{"compound": "Fr2CuAgTiS4", "space_group": "C222", "system": "+2% uniaxial strain along [010]", "method": "r2SCAN", "longest distance from S to its first shell of neighbours [Å]": 2.586}
{"compound": "orthorhombic RbAu2PSe4", "space_group": "I222", "system": "at 1.5 GPa", "method": "DD-RSH-CAM", "theoretical smallest direct gap [eV]": 2.083}
{"compound": "PtPd2", "space_group": "P-3m1", "system": "+3% biaxial strain in the (0001) plane, other dimensions held", "method": "HSE06", "density of states within about 0.2 eV of the Fermi level [states/eV per atom]": 1.284, "mean Fermi velocity [10⁵ m/s]": 3.765, "energy relative to the unstrained cell [meV/atom]": 34.12, "mean in-plane stress, positive in tension [GPa]": 11.30}
{"compound": "cubic K2BiIO6", "space_group": "Fm-3m", "method": "GW (G0W0 from HSE06)", "theoretical smallest direct gap [eV]": 4.028}
{"compound": "rhombohedral BaSrAsBr", "space_group": "R3m", "method": "HSE06", "theoretical smallest direct gap [eV]": 2.243}
{"compound": "In5N2P2As", "space_group": "Imm2", "method": "r²SCANh", "theoretical smallest direct gap [eV]": 0.383}
{"compound": "tetragonal B2AsN", "space_group": "P-4m2", "method": "GFN1-xTB (tight binding)", "remark": "without LO-TO splitting", "highest zone-center phonon [cm⁻¹]": 851}
{"compound": "tetragonal ordered CsMgAs0.5Sb0.5", "space_group": "P4mm", "method": "N12", "electron effective mass [electron masses]": 0.15}
{"compound": "MoBr3", "space_group": "C2/m", "system": "on the lattice of MoCl3", "method": "PBEsol+DMFT", "largest lasting moment of a d shell in the paramagnet [μB]": 1.719, "largest instantaneous moment of a d shell [μB]": 2.256}
{"compound": "monoclinic Mg3CuS3Se", "space_group": "Cm", "method": "r2SCAN", "volume [Å³ per atom]": 22.2}
{"compound": "orthorhombic CsAuMnTe2", "space_group": "Cmme", "method": "PBEsol", "remark": "not the ground state; without LO-TO splitting", "highest zone-center phonon [cm⁻¹]": 207}
{"compound": "tetragonal In2SbBi", "space_group": "I-42d", "method": "r2SCAN", "lowest optical phonon at the zone centre (negative if imaginary) [cm⁻¹]": 30.18}
{"compound": "tetragonal Ti3MoGa2", "space_group": "P4/mmm", "method": "HSE06", "remark": "doubtful: it includes the strain energy of another functional's geometry", "formation energy [eV per atom]": -0.43}
{"compound": "Lu5In", "space_group": "P4/mmm", "method": "SevenNet-0 (machine-learned potential)", "shear modulus (Hill average) [GPa]": 6.97, "Young's modulus (Hill average) [GPa]": 20.07, "elastic constant C11 [GPa]": 66.39, "elastic constant C12 [GPa]": 58.13, "elastic constant C13 [GPa]": 49.84, "elastic constant C33 [GPa]": 55.37}
{"compound": "hexagonal BaAgBi", "space_group": "P-6m2", "system": "on the lattice of BaAgSb", "method": "r2SCAN", "mean distance to the nearest neighbour [Å]": 3.077, "mean distance from the Bi site to its 3 nearest neighbours [Å]": 2.780}
{"compound": "tetragonal WRh2Ni", "space_group": "I4/mmm", "method": "PBEsol", "volume [Å³ per atom]": 13.2}
{"compound": "Ni8Al3B", "space_group": "P422", "method": "PBEsol", "density of states within about 0.4 eV of the Fermi level [states/eV per atom]": 0.725, "shear modulus (Hill average) [GPa]": 40.00, "Young's modulus (Hill average) [GPa]": 111.1, "elastic constant C11 [GPa]": 237.3, "elastic constant C12 [GPa]": 197.2, "elastic constant C13 [GPa]": 113.8}
{"compound": "trigonal SrMn2Sb2", "space_group": "P-3m1", "system": "-1% biaxial strain in the (0001) plane", "method": "HISS", "remark": "not the ground state; doubtful: it relaxed to a cell whose proportions differ from the given one's by over 8%", "theoretical band gap [eV]": 0.29}
{"compound": "Ca2SiSe4", "space_group": "Ama2", "method": "PET-OMat-S (machine-learned potential)", "volume [Å³ per atom]": 26.7}
{"compound": "TaVO5", "space_group": "P-1", "method": "BEEF-vdW", "volume [Å³ per atom]": 11.6, "experimental value": "TaVO5 (Pnma): volume 16.19 Å³/atom (diffraction)"}
{"compound": "monoclinic Pt5Au", "space_group": "P2/m", "method": "HSE06", "volume [Å³ per atom]": 15.5}
{"compound": "orthorhombic WMoIrCu", "space_group": "Pmmm", "method": "SevenNet-l3i5 (machine-learned potential)", "remark": "without LO-TO splitting", "highest zone-center phonon [cm⁻¹]": 198}
{"compound": "rhombohedral ordered In0.5Al0.5P0.75As0.25", "space_group": "R3m", "system": "+2% uniaxial strain along [0001], other dimensions held", "method": "r2SCAN", "energy relative to the unstrained cell [meV/atom]": 4.306, "uniaxial stress, positive in tension [GPa]": 2.882}
{"compound": "tetragonal Hf2TiTaN", "space_group": "P4/mmm", "method": "PBEsol+DMFT", "largest lasting moment of a d shell in the paramagnet [μB]": 0.090, "largest instantaneous moment of a d shell [μB]": 1.525, "mass enhancement of the quasiparticles": 1.045}